{"compound": "V2Cr3Ru", "space_group": "R-3m, No. 166", "system": "in the unit cell of Ta2Cr3Ru", "method": "LDA", "net spin moment [μB per atom]": 0.00}
{"compound": "Ti2VS3Se3", "space_group": "Cm", "system": "on the lattice of Mo2VS3Se3", "method": "rev-vdW-DF2", "net spin moment [μB per atom]": 0.11}
{"compound": "Mn2Pd3Ni", "space_group": "C2/m, No. 12", "system": "-2.4% axial strain in the [010] direction", "method": "AM05", "net spin moment [μB per atom]": 1.53}
{"compound": "Co2PdFe4", "space_group": "I4mm, No. 107", "system": "biaxial ε∥ = +1.6%, (110) plane", "method": "HSE06", "net spin moment [μB per atom]": 2.30}
{"compound": "CeLuK2F8", "space_group": "P4/mmm, No. 123", "method": "HSE06", "net spin moment [μB per atom]": 0.08}
{"compound": "CrFe2S4", "space_group": "Cm, No. 8", "method": "vdW-DF-C09", "remark": "doubtful: the cells may be in different spin or electronic states, so their differences needn't come from the stated change", "net spin moment [μB per atom]": 1.10}
{"compound": "Rh4Fe", "space_group": "R-3m, No. 166", "method": "TASK", "remark": "doubtful: the run may have ended in a false, metastable or unconverged electronic or spin state", "net spin moment [μB per atom]": 0.71}
{"compound": "quaternary Heusler MnFeCoGa", "space_group": "F-43m", "system": "+1.5% biaxial strain in the (001) plane, other dimensions held", "measured": "unstrained MnFeCoGa (F-43m): saturation moment per atom 0.8 μB (5 K, SQUID magnetometry)", "method": "PBEsol", "net spin moment [μB per atom]": 0.76}